- In$_{4}$NSb$_{3}$ [P-4m2]: SevenNet-l3i5 (machine-learned potential) min. optical phonon freq. at Γ (imag. as negative) 31.61 1/cm
- CuAu-ordered In$_{0.5}$Ga$_{0.5}$Sb [P-4m2]: PBEsol min. optical phonon freq. at Γ (imag. as negative) 41.99 1/cm
- Ga$_{3}$YN$_{4}$ [Cm]: PBE min. optical phonon freq. at Γ (imag. as negative) 102.8 1/cm, direction-averaged optical dielectric constant 6.798, isotropically averaged refractive index n(λ → ∞) 2.607
- ordered Zr$_{0.25}$Hf$_{0.75}$O$_{2}$ [Immm]: SevenNet-0 (machine-learned potential) min. optical phonon freq. at Γ (imag. as negative) 74.13 1/cm
- rock salt InN, uniaxial strain ∥ [001]: -1.6%: MACE-MPA-0 (machine-learned potential) min. optical phonon freq. at Γ (imag. as negative) 185.2 1/cm
- LiAlI4 [P-4m2]: PBE+D3 (remark: doubtful: it relaxed to a cell whose proportions differ from the given one's by over 8%) min. optical phonon freq. at Γ (imag. as negative) 22.71 1/cm
- HfW [Pm-3m], +0.8% equibiaxial strain in (110): PBEsol min. optical phonon freq. at Γ (imag. as negative) 155.1 1/cm
- CdHgSeTe [P3m1], uniaxial strain ∥ [0001]: -1%: Stillinger-Weber (force field) min. optical phonon freq. at Γ (imag. as negative) 52.15 1/cm
- K3Na3Au6As4 [Cm]: PET-OMat-S (machine-learned potential) min. optical phonon freq. at Γ (imag. as negative) 24.88 1/cm
- YAl$_{3}$B$_{2}$N$_{6}$ [P3m1]: PET-MAD-S 1.6 (machine-learned potential) min. optical phonon freq. at Γ (imag. as negative) -47.97 1/cm
- AuYTe$_{2}$ [P3m1]: PET-OMat-S (machine-learned potential) (remark: doubtful: it relaxed to a cell whose proportions differ from the given one's by over 8%) min. optical phonon freq. at Γ (imag. as negative) 47.48 1/cm
- Mn$_{6}$SnGeC$_{2}$ [P4/mmm]: PET-OMat-S (machine-learned potential) min. optical phonon freq. at Γ (imag. as negative) 97.87 1/cm
- ordered Cd$_{0.5}$Zn$_{0.5}$Te [R3m], -2% equibiaxial strain in (0001): PBE min. optical phonon freq. at Γ (imag. as negative) 33.81 1/cm
- wurtzite GaAs [P63mc], -2% biaxial strain in the (10-10) plane: Tersoff (force field) min. optical phonon freq. at Γ (imag. as negative) 97.66 1/cm
- CsCl-type CoAl, ε = +2% along [111], all other strain components zero: MACE-MPA-0 (machine-learned potential) min. optical phonon freq. at Γ (imag. as negative) 257.5 1/cm
- CuPt-ordered GaAlAs2 [R3m], at 0.5 GPa: PBE min. optical phonon freq. at Γ (imag. as negative) 65.77 1/cm
- Ti$_{2}$AgCu$_{3}$ [P3m1]: SevenNet-0 (machine-learned potential) min. optical phonon freq. at Γ (imag. as negative) 47.01 1/cm
- CuAu-ordered GaAlN2 [P-4m2], +3% uniaxial strain along [001]: PBE min. optical phonon freq. at Γ (imag. as negative) 242.9 1/cm, direction-averaged optical dielectric constant 5.271, isotropically averaged refractive index n(λ → ∞) 2.296, extraordinary minus ordinary refractive index 0.002 [measured: Al0.5Ga0.5N (alloy, P63mc): electronic permittivity 4.4 (film, in the basal plane, infrared ellipsometry)]
- ordered AlP$_{0.5}$As$_{0.5}$ [P3m1], (0001)-plane biaxial strain: +2%, cell clamped out of plane: r2SCAN min. optical phonon freq. at Γ (imag. as negative) 53.41 1/cm, direction-averaged optical dielectric constant 7.875, isotropically averaged refractive index n(λ → ∞) 2.806
- TiO2, sheet: LDA min. optical phonon freq. at Γ (imag. as negative) 204.4 1/cm
- TiLi$_{2}$Al [Fm-3m]: MACE-MPA-0 (machine-learned potential) min. optical phonon freq. at Γ (imag. as negative) 199.1 1/cm
- ScBN$_{2}$ [R3m], same cell size and shape as GaBN$_{2}$: PBEsol min. optical phonon freq. at Γ (imag. as negative) 141.3 1/cm, direction-averaged optical dielectric constant 7.949, isotropically averaged refractive index n(λ → ∞) 2.819, extraordinary minus ordinary refractive index -0.029
- SrMnSi2 [I4/mmm]: MACE-MPA-0 (machine-learned potential) min. optical phonon freq. at Γ (imag. as negative) 72.63 1/cm
- rhombohedral Sb [R-3m], -2% biaxial strain in the (0001) plane: PBE min. optical phonon freq. at Γ (imag. as negative) 112.7 1/cm
- GaAl$_{2}$N$_{3}$ [P3m1], +2% equibiaxial strain in (11-20): PBEsol min. optical phonon freq. at Γ (imag. as negative) 144.0 1/cm, direction-averaged optical dielectric constant 5.088, isotropically averaged refractive index n(λ → ∞) 2.256 [measured: GaAl2N3 (alloy, P63mc): refractive index 2.176 (film, in the basal plane, prism coupling at 632.8 nm)]
- MgAg$_{2}$ [Immm], ε = -2.25% along [001], all other strain components zero: EAM (force field) (remark: doubtful: it relaxed to a cell whose proportions differ from the given one's by over 8%) min. optical phonon freq. at Γ (imag. as negative) 86.95 1/cm
- ordered PbS$_{0.5}$Se$_{0.5}$ [R-3m]: PBE min. optical phonon freq. at Γ (imag. as negative) 34.65 1/cm
- PtNi$_{3}$Cu$_{2}$Al$_{4}$ [P3m1]: PET-OMat-S (machine-learned potential) min. optical phonon freq. at Γ (imag. as negative) 72.56 1/cm
- BaCuTeF [P4/nmm]: PBEsol min. optical phonon freq. at Γ (imag. as negative) -34.07 1/cm
- ordered InSe$_{0.5}$S$_{0.5}$ [R3m]: LDA min. optical phonon freq. at Γ (imag. as negative) 43.67 1/cm
- La$_{2}$AuCoSb$_{4}$ [P-4m2]: PET-OMat-S (machine-learned potential) min. optical phonon freq. at Γ (imag. as negative) 39.25 1/cm
- C54 RuAl$_{2}$, uniaxial strain ∥ [100]: +2%: AM05 min. optical phonon freq. at Γ (imag. as negative) 121.6 1/cm